DFT results

C19H14F6N2 (space group P-1), pressurized to 1.5 GPa by HSE06+D3 → lattice constant a 8.827 Å, lattice constant b 8.705 Å, lattice constant c 11.05 Å, density 1.692 g/cm³, mean distance to the nearest neighbour 1.187 Å, shortest distance from C to its first shell of neighbours 1.074 Å [measured: C19H14F6N2 (P-1): a = 8.858, b = 9.351, c = 11.404 Å (single crystal, 90 K, single-crystal X-ray diffraction, on the paper's own axes)]
Cs2GeClBr3 (space group Immm), under biaxial strain of -1% in the (001) plane by vdW-DF-C09 → calculated smallest direct gap 1.329 eV
Hg2BeSSe2 (space group Cmc21) by HSE06 (remark: doubtful: it includes the strain energy of another functional's geometry) → formation energy -0.50 eV per atom
YFeIrSi2 (space group I-4m2), +2% biaxial strain in the (001) plane by r²SCAN+rVV10 → volume 15.9 Å³ per atom
WCl3Br (space group C2/m), pressurized to 2 GPa by HSE06+D3 → calculated band gap 1.04 eV
niobium indium carbide MAX phase (space group P63/mmc) by PBEsol → volume 15.5 Å³ per atom
MgLi2SiS2Se2 (space group Pm), Pm order with 50% unlike pairs by PET-MAD-S 1.6 (machine-learned potential) → formation energy -1.24 eV per atom
NiPt7 (space group Fm-3m), -3% axial strain in the [111] direction by LDA → density of states within about 0.2 eV of the Fermi level 1.665 states/eV per atom, spin polarisation near the Fermi level -22.41 %, largest spin moment on one atom 0.798 μB
Mg2PbS3 (space group P3m1) by LDA → volume 25.0 Å³ per atom
SnGe2SSe5 (space group Cm) by HSE06+D3 → volume 24.0 Å³ per atom
ordered YSc0.5Ga0.5N2 (space group Fmmm) by RPA@r²SCAN → formation energy -1.41 eV per atom
C5F2BrI2N (space group P21/c), in the C5H2BrI2N lattice by HSE06+D3(BJ) → calculated smallest direct gap 3.706 eV
CuCo3W2 (space group R-3m) by PET-OMat-S (machine-learned potential) → bulk modulus 236 GPa
ordered Zr3Co2Si1.5Ge1.5 (space group Amm2) by LDA → calculated band gap 0.00 eV
Fe7Pt9 (space group I4/mmm) by EAM (force field) (remark: not the ground state; doubtful: it relaxed to a cell whose proportions differ from the given one's by over 8%) → lowest optical phonon at the zone centre (negative if imaginary) 56.74 cm⁻¹
AgBC4P4 (space group P-43m) by r²SCAN+D4 → calculated smallest direct gap 3.273 eV
Al3PtNb2 (space group R-3m) by r2SCAN → density of states within about 0.2 eV of the Fermi level 0.436 states/eV per atom
CSi7 (space group P-4m2), -1.5% axial strain in the [110] direction by PBEsol → density of states within about 0.2 eV of the Fermi level 0.063 states/eV per atom, energy relative to the unstrained cell 1.661 meV/atom, uniaxial stress, positive in tension -1.996 GPa
chromium monoarsenide (space group I41md) by HSE06 → calculated band gap 0.00 eV [measured: CrAs (MnP type, Pnma): band gap = 0 eV (a metal, no gap)]
Ti2PbBaO6 (space group Amm2) by PBEsol → formation energy -2.84 eV per atom
Nb9AsO25 (space group P4/n), -3% axial strain in the [110] direction by r²SCAN+rVV10 (remark: doubtful) → mean electron effective mass 1.30 electron masses
GaCo4Pt4 (space group I4/mmm) by PBEsol → volume 13.0 Å³ per atom
InRu4Zr5 (space group P4/mmm) by LDA (remark: doubtful) → density of states within about 0.2 eV of the Fermi level 0.382 states/eV per atom
ZnNiPt2 (space group I4/mmm), FM by AM05 (remark: doubtful: it includes the strain energy of another functional's geometry) → formation energy -0.30 eV per atom
NbZnF6 (space group Fm-3m), under biaxial strain of -0.5% in the (001) plane by vdW-DF-C09 → volume 15.6 Å³ per atom
rock-salt AgF (space group Fm-3m) by r2SCAN → volume 14.9 Å³ per atom [measured: volume = 14.89 Å³/atom (diffraction)]
C22H12S4 (space group P-1), pressurized to 2 GPa by MS0 → calculated smallest direct gap 1.886 eV
Sc2BaTe4O12 (space group P-1), -3.6% axial strain in the [100] direction by HSE06 → onset of strong absorption (10 per μm) 5.154 eV, reflectance at 589 nm 10.28 %, refractive index at 589 nm 1.944, extinction coefficient at 589 nm 0.000, refractive index at 193 nm 2.422, extinction coefficient at 193 nm 0.861
Cu3CoMg4 (space group P4/mmm) by PBEsol → elastic constant C13 66.33 GPa, elastic constant C33 108.2 GPa, elastic constant C44 71.87 GPa, largest spin moment on one atom 0.948 μB, Poisson's ratio (Hill average) 0.279, longitudinal speed of sound in a polycrystal 5.256 km/s
In2Ga2La2O (space group I4/mmm) by PBEsol → volume 23.7 Å³ per atom
arsenic(II) sulfide (space group C2/c) by rev-vdW-DF2 → shortest distance from As to its first shell of neighbours 2.272 Å, longest distance from As to its first shell of neighbours 2.281 Å
OsRbCsCl4Br2 (space group I-4m2) by PET-OMat-S (machine-learned potential) (remark: without LO-TO splitting) → highest zone-center phonon frequency 315 cm⁻¹